DFT (LDA) predicts that ordered Sr₀.₅Ba₀.₅HfO₃ (P4/mmm) (-1% uniaxial strain along [110]) has an average strain perpendicular to the loading direction of 0.275 %.
HSE06@PBE gives BeSe₂Zn (P3m1) a theoretical E_gap of 3.13 eV.
MACE-MPA-0+D3(BJ) (machine-learned potential) predicts that Na2NbNO6 (R32) has a ΔE_f of -1.50 eV atom⁻¹.
rSCAN gives CaF2-type NiSi₂ a lowest zone-centre optic mode frequency (negative when imaginary) of 314.5 1/cm.
PET-MAD-S 1.6 (machine-learned potential) predicts that O₂Ti (P6₂22) has an average volume per atom of 19.7 Å³/atom. Experiment gives O2Ti (P42/mnm) a volume of 10.41 Å³/atom (diffraction).
DFT (PBEsol) gives CrKO₂ (C2/m) an average volume per atom of 11.7 Å³/atom. Measurements on CrKO2 (R-3m) find a volume of 11.97 Å³/atom (diffraction).
GLLB-SC gives SnGe2N4 (R3m) a theoretical smallest valence-to-conduction band gap at the same k-point of 1.980 eV.
WC predicts that MnP-type FeAs (Pnma) (+2.4% biaxial strain in the (010) plane, other dimensions held) has a net spin moment of 0.00 Bohr magnetons per atom.